First-principles data

According to DFT (r2SCAN), rhombohedral SnSi<sub>13</sub> in R3 (keeping the GeSi<sub>13</sub> lattice) has a B<sub>0</sub> of 105 GPa. In the lab, unstrained CrSi2 (C40, P6222) shows a hole mass of 5 m_e (density-of-states, approximate). At the DFT (PBE) level, hexagonal CrSi<sub>2</sub> in P6<sub>4</sub>22 (+2.4% strain applied along the [0001] axis) shows a hole eff. mass (directional harmonic avg.) of 1.173 m0, an E<sub>strain</sub> of 7.102 meV per atom and a uniaxial normal stress (compression negative) of 7.943 GPa. At the HSE06@PBE level, rhombohedral ordered Mg<sub>0.5</sub>Zn<sub>0.5</sub>Te in R3m (at p = 1.5 GPa) shows a calculated energy band gap of 2.3 eV. At the PET-OMat-S (machine-learned potential) level, hcp Cu shows a second-order elastic constant C<sub>44</sub> of 40.96 GPa. At the DFT (PBEsol) level, tetragonal La<sub>2</sub>PbS<sub>4</sub> in I-42d ((110) in-plane biaxial strain of -0.8%) shows a lattice parameter along the a axis of 8.687 Å, a lattice constant c of 8.575 Å, a density of 6.296 g/cm3, a mean distance to the closest neighbouring atom of 2.887 Å, a minimum first-shell distance around La of 2.870 Å and a distance from lanthanum to the furthest atom in its first coordination sphere of 3.148 Å. At the PET-OMat-S (machine-learned potential) level, orthorhombic ZrCr<sub>2</sub>Nb<sub>2</sub>N<sub>5</sub> in Imm2 (remark: not the ground state) shows a heat of formation of -0.9 eV/atom. At the DFT (r2SCAN) level, orthorhombic ordered Sn<sub>0.1875</sub>Si<sub>0.3125</sub>Ge<sub>0.5</sub> in Pmm2 shows a calculated min. direct gap of 0.160 eV. At the DFT (PBE) level, trigonal ordered Hg<sub>0.5</sub>Zn<sub>0.5</sub>Te in P3m1 (+1% strain applied along the [0001] axis) shows an atomic volume of 34 A^3/atom. At the WC level, löllingite (FeAs<sub>2</sub>) shows a calculated min. direct gap of 0.490 eV. According to DFT (PBE), orthorhombic YSc<sub>2</sub>In<sub>2</sub>N<sub>5</sub> in Immm (+1.6% biaxial (001) strain at constant perpendicular cell length) (remark: doubtful) has a static dielectric constant ε<sub>0</sub> of 95. Experiment gives unstrained BaZrO3 (cubic perovskite, Pm-3m) a band gap of 5.3 eV. According to GW (G₀W₀@PBEsol), cubic BaZrO3 in Pm-3m (+1.5% uniaxial strain along [001]) has a calculated energy band gap of 4.7 eV. At the DFT (LDA) level, a sheet of Re2Te3S shows a calculated energy band gap of 0.0 eV. In the lab, Si3N4 (Fd-3m) shows a formation enthalpy of -776 kJ/mol, or -1.149 eV/atom (powder, oxide melt drop solution calorimetry). According to r2SCAN+D4, γ-Si<sub>3</sub>N<sub>4</sub> (remark: doubtful: it includes the strain energy of another functional's geometry) has a heat of formation of -1.2 eV/atom. According to HSE06@PBE, monoclinic LaBi<sub>3</sub>O<sub>8</sub> in Cm has a calculated energy band gap of 1.7 eV. According to HSE06@PBE, tetragonal ordered KCl<sub>0.5</sub>Br<sub>0.5</sub> in P4/mmm (keeping the Tl<sub>2</sub>ClBr lattice) has a calculated min. direct gap of 5.228 eV. Experimentally, In0.5Ga1.5O3 (alloy, monoclinic beta-Ga2O3 type (dominant), C2/m) has a band gap of 4.55 eV (film). At the HSE06@PBE level, InGa3O6 in Cm (-3% uniaxial strain along [100]) shows a calculated min. direct gap of 3.392 eV. At the PBE+D3(BJ) level, hexagonal ordered In<sub>0.5</sub>Ga<sub>0.5</sub>O in P-6m2 shows a heat of formation of -1.2 eV/atom. According to RPBE, Nb2AsP in Imm2 has an atomic volume of 17 A^3/atom. According to PET-OMAD-S (machine-learned potential), InGaAl2N4 in Cm has a heat of formation of -0.8 eV/atom. At the SevenNet-0 (machine-learned potential) level, tetragonal Ba<sub>2</sub>PbWO<sub>6</sub> in I4/m shows a lowest optical-branch frequency at the BZ center (negative for an imaginary mode) of -66.01 cm⁻¹. At the RPBE level, Sr2RuNbO6 in C2/m (-1.6% biaxial strain in the (001) plane) shows a magnetic moment per atom of 0.1 μ_B/atom. According to DFT (PBE), spinel Lu<sub>2</sub>CdS<sub>4</sub> has a B<sub>0</sub> of 66 GPa. According to MACE-MPA-0 (machine-learned potential), orthorhombic ordered Si<sub>3.5</sub>Ge<sub>1.5</sub>C<sub>2</sub> in Imm2 ((001) in-plane biaxial strain of -1.5%) (remark: doubtful: it relaxed to a cell whose proportions differ from the given one's by over 8%) has an atomic volume of 14 A^3/atom. At the DFT (PBE) level, a sheet of SnSSe shows a calculated energy band gap of 0.2 eV.